First-principles data

Crystal, Space group, System, expt., Method, Remark, Result
SnGe10Si, Pm, -, -, r²SCAN, -, shortest distance from Sn to its first shell of neighbours 2.567 Å; longest distance from Sn to its first shell of neighbours 2.617 Å
SnCu, R-3m, -, -, GGA-PBEsol, -, density 8.322 g/cm³; mean distance to the nearest neighbour 2.730 Å; lattice constant a 3.258 Å; lattice constant c 11.87 Å; mean distance from the Sn site to its 12 nearest neighbours 2.994 Å
Ge7C3, Imm2, -, -, GFN1-xTB (tight binding), -, volume 16.9 Å³/atom
rock-salt GeC, -, -, -, PET-MAD-S 1.6 (machine-learned potential), -, volume 10.2 Å³/atom
Hg2MgTe3, P3m1, -, -, PBE+D3(BJ), -, volume 34.3 Å³/atom
tetragonal BaTiO3, -, at 4 GPa, "BaTiO3 (tetragonal perovskite, P4mm) at ambient pressure: highest zone-centre phonon = 520 cm⁻¹ (powder, 300 K, Raman spectroscopy)", rigid-ion Morse (force field), doubtful; without LO-TO splitting, highest zone-center phonon 664 cm-1
ordered WS1.25Se0.75, Pm, -, -, GFN1-xTB (tight binding), doubtful: it relaxed to a cell whose proportions differ from the given one's by over 8%, hole mass (harmonic mean over directions) 0.701 m_e
MgSnZn2O4, C2/m, at 12 GPa, -, r²SCAN, -, longest distance from Mg to its first shell of neighbours 2.095 Å; change in volume -9.250 %
Ag2TaNbO6, R3, -3% biaxial strain in the (0001) plane, -, HSE, -, calculated smallest direct gap 2.847 eV
NiZnO2, Cm, -, -, SCAN, not the ground state, magnetic moment 0.00 μB/atom
PtIr2CoSi4, Pm, -, -, GGA-PBEsol, -, volume 13.7 Å³/atom
cinnabar-type HgTe, -, at 2 GPa, "HgTe (zincblende, F-43m) at ambient pressure: band gap = 0.0 eV (298 K, zero-gap, direct)", GW (G₀W₀@PBE), -, calculated band gap 0.80 eV